Compound; Symmetry; Case; experiment; Functional; Result
RbK₃V₂F₁₂; P4̄m2; -; -; r²SCAN; maximum spin magnetic moment on a single atom 0.960 Bohr magnetons
Mg₂CdZnO₄; R3m; -; -; HSE03; theoretical E_g^dir 2.691 eV
WC-type molybdenum mononitride; P6̄m2; +1% [11̄00] uniaxial strain; -; r²SCAN; "DOS within ~0.2 eV of E_F 0.539 states/eV per atom; average v_F 6.352 10⁵ m/s; E_strained − E_unstrained 1.619 meV atom⁻¹; uniaxial stress (tension positive) 5.295 GPa"
InAlAsSb; P3m1; ε_biax = +1.5% in the (101̄0) plane, all other strains zero; -; LDA; theoretical band gap 0.00 eV
MoP; P-6m2; -2.4% uniaxial strain along [0001]; unstrained MoP (P-6m2): band gap 0 eV (a metal, no gap); RPBE+SOC; theoretical band gap 0.00 eV
LuNi₂Si₂; I4/mmm; -; -; MS2; DOS within ~0.2 eV of E_F 0.602 states/eV per atom
CsCl-type TiRu; -; -; formation enthalpy -154 kJ/mol, or -0.7981 eV/atom (calorimetry); PBEsol; enthalpy of formation -0.74 eV/atom
Y₂NiSiS₆; P4/mmm; -; -; LDA; DOS within ~0.2 eV of E_F 0.368 states/eV per atom
Cd₄Cr₆O₁₃; I4̄3m; -; -; r²SCAN; maximum spin magnetic moment on a single atom 2.860 Bohr magnetons
MgCd₂ZnTe₄; Cm; +1.5% shear deformation between [100] and [010]; -; LDA; m_e* 0.09 m0
ReZn; Pm-3m; on the lattice of MnZn; -; rSCAN; "DOS within ~0.2 eV of E_F 0.900 states/eV per atom; average v_F 5.524 10⁵ m/s"
strontium titanium oxide; P4mm; -; SrTiO3 (Pm-3m): volume 11.91 Å³/atom (diffraction); PBEsol; volume 11.8 Å³/atom